According to DFT (PBEsol), ordered Ga₀.₇₅Al₀.₂₅P₀.₅As₀.₅ (R3m, No. 160) ((112̄0) biaxial strain, ε = +3%) (remark: doubtful) has an εs of 14.2.
According to DFT (PBEsol), Cu3 La6 Ni1 (Amm2, No. 38) (+0.5% strain applied along the [010] axis) has an elastic strain energy of 0.104 meV/atom and a uniaxial stress σ (positive in tension) of 0.263 GPa.
According to CHGNet 0.3.0 (machine-learned potential), tetragonal LaVO4 (I41/amd) (at 1.5 GPa) has a mean atomic volume of 15.3 Å³/atom. As measured, LaVO4 (P21/c) at ambient pressure has a volume of 13.91 Å³/atom (diffraction).
At the DFT (PBEsol) level, Rh2ZnGe (P4/mmm) shows a mean atomic volume of 13.4 Å³/atom.
At the HSE06 hybrid DFT level, double perovskite Ca₃WO₆ (+2.4% equibiaxial strain in (100), other strain components zero) (remark: without LO-TO splitting) shows a maximum zone-center phonon frequency (no LO-TO splitting) of 801 cm^-1. As measured, unstrained Ca3WO6 (P21/c) has a highest zone-centre phonon of 810 cm⁻¹ (polycrystal, Raman).
At the TPSS level, ordered TiPtGe₀.₅Si₀.₅ (P4̄m2, No. 115) (+2.4% equibiaxial strain in (001), other strain components zero) shows an elastic strain energy of 15.61 meV/atom and a mean in-plane stress σ∥ (positive = tensile) of 7.775 GPa.
According to HISS+SOC, ZrVSi (P4/nmm) has a lowest zone-centre optic mode frequency (negative when imaginary) of 154.7 cm^-1.
At the r2SCAN+D3(BJ) level, Hg3As2I2 (P-1) shows a lowest zone-centre optic mode frequency (negative when imaginary) of 26.99 cm^-1.
At the HISS level, BaAgBiSe3 (P21/m) shows an electron band mass of 0.29 m_0.
According to DFT-LDA, Al1 Co1 Hf1 Ir1 (F4̄3m, No. 216) has an average DOS within approximately ±0.2 eV of the Fermi level of 0.659 states/eV per atom, a mean Fermi velocity ⟨vF⟩ of 3.239 10⁵ m/s and a spin polarization P close to the Fermi level of -13.86 %.
According to PET-OMAD-S+D3(BJ) (machine-learned potential), Al6 As1 P5 (P3m1, No. 156) has a second-order elastic constant C44 of 36.30 GPa, a Voigt-Reuss-Hill Poisson ratio ν_VRH of 0.290, an empirical-model Hv of 6.241 GPa, a polycrystalline longitudinal sound velocity of 7.241 km/s, an isotropic aggregate VS of 3.937 km/s and a θD from elastic constants of 479.1 K.
According to DFT-LDA, ordered Ba₀.₅Sr₀.₅Pd₂Sn₂ (P1̄, No. 2) has an average DOS within approximately ±0.4 eV of the Fermi level of 0.476 states/eV per atom.
According to r2SCAN meta-GGA, Cd1 In3 Sr2 (Cm, No. 8) has a Cd-site bond length averaged over the 4 nearest neighbours of 2.973 angstrom.
At the vdW-DF-cx level, Fe1 Ge1 Mn2 (P4/mmm, No. 123) shows a mean atomic volume of 11.8 Å³/atom.
At the HSEsol level, In4N3Sb (R3m) shows a mean atomic volume of 19.1 Å³/atom.
At the r2SCAN meta-GGA level, Al1 As4 Sb3 (P3m1, No. 156) (fixed In₃AlAs₄ cell) (remark: without LO-TO splitting) shows a maximum zone-center phonon frequency (no LO-TO splitting) of 347 cm^-1.
At the HSE06 hybrid DFT level, ordered Sn₀.₃₇₅Si₀.₆₂₅ (R3m, No. 160) shows a calculated VBM–CBM gap of 0.58 eV.
At the DSH level, 1T-HfS₂ (+1% strain applied along the [11̄00] axis) shows a calculated lowest direct band-gap energy E_dir of 2.852 eV.
At the HSE06 hybrid DFT level, Sn4BN3 (Pm-3m) shows a formation energy of 0.70 eV per atom.
At the r2SCAN meta-GGA level, Al2 Ga1 P3 (Immm, No. 71) shows a formation energy of -0.25 eV per atom.
At the DFT (PBEsol) level, Ta3ZrW2 (P4/mmm) (remark: without LO-TO splitting) shows a maximum zone-center phonon frequency (no LO-TO splitting) of 186 cm^-1.
According to HSE06 hybrid DFT, As1 Li3 O4 (I4̄2m, No. 121) has a calculated lowest direct band-gap energy E_dir of 6.713 eV, a G_VRH of 41.71 GPa, a Young's modulus (Voigt–Reuss–Hill average) of 104.8 GPa, a second-order elastic constant C11 of 105.6 GPa, a second-order elastic constant C12 of 49.74 GPa and a second-order elastic constant C13 of 57.86 GPa.
At the r2SCAN meta-GGA level, scheelite ScVO₄ shows a mean atomic volume of 10.4 Å³/atom. Experiment gives ScVO4 (I41/amd) a volume of 11.79 Å³/atom (296 K, diffraction).
According to DD-RSH-CAM, In1 N3 Sc1 Y1 (P3m1, No. 156) ((101̄0) biaxial strain, ε = -0.75%) has a calculated lowest direct band-gap energy E_dir of 3.211 eV.
According to HSE06 hybrid DFT, Cd2Si2PSbAs2 (C2) (+2% uniaxial strain along [010]) has a lowest zone-centre optic mode frequency (negative when imaginary) of 51.76 cm^-1.
According to r2SCAN+SOC, Na1 O2 Y1 (P6₃/mmc, No. 194) has a mean atomic volume of 14.0 Å³/atom. In experiments on Na1 O2 Y1 (C2/c), the volume is 13.62 Å³/atom (diffraction).
According to HSE06 hybrid DFT, B1 C4 Cu1 N4 (P4̄3m, No. 215) has a calculated VBM–CBM gap of 4.83 eV.
At the MS2 level, K2MgCdSb2 (P-4m2) shows a calculated lowest direct band-gap energy E_dir of 0.596 eV.
According to r2SCAN+SOC, Al2 In4 P1 Sb5 (P3m1, No. 156) ((0001) biaxial strain, ε = +3%) has a mean atomic volume of 33.0 Å³/atom.
According to DFT (PBEsol), ordered CsYS₁.₅Te₀.₅ (P3m1, No. 156) has a formation energy of -1.77 eV per atom.
According to PET-MAD-S 1.6 (machine-learned potential), Ge1 S1 Sb2 (I4̄2d, No. 122) (remark: without LO-TO splitting) has a maximum zone-center phonon frequency (no LO-TO splitting) of 202 cm^-1.
At the HSEsol level, Fr2MnI2Cl4 (I4/mmm) (remark: doubtful: the cells may differ in a second way, such as a distortion that only some of them made, so their differences needn't come from the stated change) shows a mean atomic volume of 33.4 Å³/atom.